First-principles data

According to MACE-MPA-0 (machine-learned potential), C5Si3 (Pm, no. 6) (remark: without LO-TO splitting) has a highest Γ-point phonon frequency of 843 cm⁻¹.
According to r²SCAN, Ba2LaRuO6 (P-1, no. 2) (external pressure of 16 GPa) (remark: not the ground state; without LO-TO splitting) has a highest Γ-point phonon frequency of 828 cm⁻¹.
According to rVV10, NbReSeTe3 (P3m1) (remark: without LO-TO splitting) has a highest Γ-point phonon frequency of 258 cm⁻¹.
According to r²SCAN, Al3GaO6 (Pc, no. 7) (uniaxial [010] strain of -1%) (remark: without LO-TO splitting) has a highest Γ-point phonon frequency of 809 cm⁻¹.
According to HSE, MoSiGe (P3212) (at 9 GPa) (remark: without LO-TO splitting) has a highest Γ-point phonon frequency of 390 cm⁻¹.
At the r²SCAN level, Sr4SnTe5 (R-3m) (remark: without LO-TO splitting) shows a highest Γ-point phonon frequency of 161 cm⁻¹.
According to GGA-PBEsol, RbGeP (R3m, no. 160) (remark: without LO-TO splitting) has a highest Γ-point phonon frequency of 346 cm⁻¹.
At the MACE-MPA-0 (machine-learned potential) level, Hg3Mn3Se4Te2 (P3m1) (remark: not the ground state; without LO-TO splitting) shows a highest Γ-point phonon frequency of 211 cm⁻¹.
According to r²SCAN, Au8SeF6 (R-3, no. 148) (fixed Au8SF6 cell) (remark: without LO-TO splitting) has a highest Γ-point phonon frequency of 368 cm⁻¹.
At the r²SCAN level, NaCu3SSe (P3m1, no. 156) (remark: without LO-TO splitting) shows a highest Γ-point phonon frequency of 410 cm⁻¹.
At the PET-OMat-S (machine-learned potential) level, BeCdHgTe3 (P3m1, no. 156) (remark: without LO-TO splitting) shows a highest Γ-point phonon frequency of 453 cm⁻¹.
According to GGA-PBEsol, VIrSi (F-43m, no. 216) (remark: without LO-TO splitting) has a highest Γ-point phonon frequency of 319 cm⁻¹.
According to GGA-PBEsol, Sr2Zn3Al5 (P-4m2, no. 115) (remark: without LO-TO splitting) has a highest Γ-point phonon frequency of 337 cm⁻¹.
According to LDA, InAlB2P4 (Pmm2, no. 25) (external pressure of 7.5 GPa) (remark: without LO-TO splitting) has a highest Γ-point phonon frequency of 689 cm⁻¹.
At the PET-MAD-S 1.6 (machine-learned potential) level, Sc4Ru (I4/m, no. 87) (remark: without LO-TO splitting) shows a highest Γ-point phonon frequency of 273 cm⁻¹.
At the r²SCAN level, B1 CdS (uniaxial [001] strain of +4.5%) (remark: without LO-TO splitting) shows a highest Γ-point phonon frequency of 163 cm⁻¹. In the lab, CdS (F-43m) shows a highest zone-centre phonon of 246 cm⁻¹ (film, 4.1 nm, 100 K, in situ resonant Raman).
According to r²SCAN, Mg6TiO8 (Fm-3m, no. 225) (remark: without LO-TO splitting) has a highest Γ-point phonon frequency of 671 cm⁻¹.
According to GGA-PBEsol, La2Ni3P4 (P-4m2, no. 115) (remark: without LO-TO splitting) has a highest Γ-point phonon frequency of 338 cm⁻¹.
According to GGA-PBEsol, Li2ScYSe4 (P2/m, no. 10) (remark: without LO-TO splitting) has a highest Γ-point phonon frequency of 300 cm⁻¹.
At the HSE level, CdZn3O4 (P-4m2) (+0.5% uniaxial strain along [001]) (remark: without LO-TO splitting) shows a highest Γ-point phonon frequency of 550 cm⁻¹.
According to r²SCAN, Rb2In2PbSn (P4mm) (+1.8% shear strain between [001] and [110]) (remark: without LO-TO splitting) has a highest Γ-point phonon frequency of 137 cm⁻¹.
At the r²SCAN level, stannite Cu2CdGeTe4 (uniaxial [001] strain of +1.6%) (remark: without LO-TO splitting) shows a highest Γ-point phonon frequency of 221 cm⁻¹.
At the r²SCAN+rVV10 level, Sn2OF2 (C2/m, no. 12) (remark: without LO-TO splitting) shows a highest Γ-point phonon frequency of 638 cm⁻¹.
According to GGA-PBEsol, InGaBP3 (Imm2, no. 44) (remark: without LO-TO splitting) has a highest Γ-point phonon frequency of 625 cm⁻¹.